DFT results

Cd4MnTe5 [Imm2] by GGA-PBE => largest spin moment on one atom 4.136 μB, hole mass (harmonic mean over directions) 0.182 m_e
Hf₂SSe₃ [No. 156] by PET-OMat-S+D3(BJ) (machine-learned potential) (remark: without LO-TO splitting) => top optical phonon 303 cm-1
Fe₃NRh [No. 221] by GGA-PBE (remark: doubtful) => bulk modulus 201 GPa
ScInN2 [R-3m] by PET-OMat-S (machine-learned potential) (remark: without LO-TO splitting) => top optical phonon 546 cm-1
HfSe₈Sn₃ [No. 115], at 4 GPa by PBE+D3(BJ) (remark: doubtful: the average over energy may be far from the value at the Fermi level itself, and can even change the other way) => density of states within about 0.4 eV of the Fermi level 0.235 states/eV per atom
MgSe₂Zn [No. 156], P3m1 order with 25% unlike pairs by PBE+D3 (remark: doubtful: it includes the strain energy of another functional's geometry) => energy relative to the P3m1 order with 38% unlike pairs -1.897 meV/atom
GeO₁₂Si₄Sn [No. 5], +1% biaxial strain in the (001) plane by GGA-PBE => volume 15 Å³/atom
GeSiTi [No. 43], +1% uniaxial strain along [010] by GGA-PBE => density of states within about 0.2 eV of the Fermi level 0.369 states/eV per atom
cubic PbTiO3 [Pm-3m], started as Pmmm by GGA-PBEsol => bulk modulus 190 GPa; vs observed: PbTiO3 (P4mm): bulk modulus = 81.56 GPa
Ag₂O₂Pd [No. 71], +1.2% biaxial strain in the (001) plane by GGA-PBE => lattice constant a 3.081 Å, lattice constant b 4.620 Å, lattice constant c 10.07 Å, density 8.202 g/cm³, mean distance to the nearest neighbour 2.163 Å, shortest distance from Pd to its first shell of neighbours 2.065 Å; vs observed: Ag2O2Pd (Immm): a = 3.008 Å (X-ray powder diffraction, on the paper's own axes)
INa₃O [No. 221], +1.2% biaxial strain in the (001) plane by GGA-PBE => density 3.252 g/cm³, mean distance to the nearest neighbour 2.572 Å, shortest distance from Na to its first shell of neighbours 2.352 Å, longest distance from Na to its first shell of neighbours 2.398 Å, strain normal to the (001) plane -0.738 %
Se₄SnW [No. 156] by LDA (remark: doubtful: it includes the strain energy of another functional's geometry) => energy of formation -0.2 eV/atom
sodium hexafluorobismuthate [No. 148] by GGA-PBEsol => volume 16 Å³/atom; vs observed: volume = 16.36 Å³/atom (diffraction)
FeCoB2 [P21/m] by PET-OMat-S (machine-learned potential) => lowest optical phonon at the zone centre (negative if imaginary) 197.7 cm⁻¹
AgCuNb₂ [No. 99] by LDA (remark: without LO-TO splitting) => top optical phonon 216 cm-1
O₈Si₃Ti [No. 12], +2.25% biaxial strain in the (010) plane by HSE => theoretical band gap 3.6 eV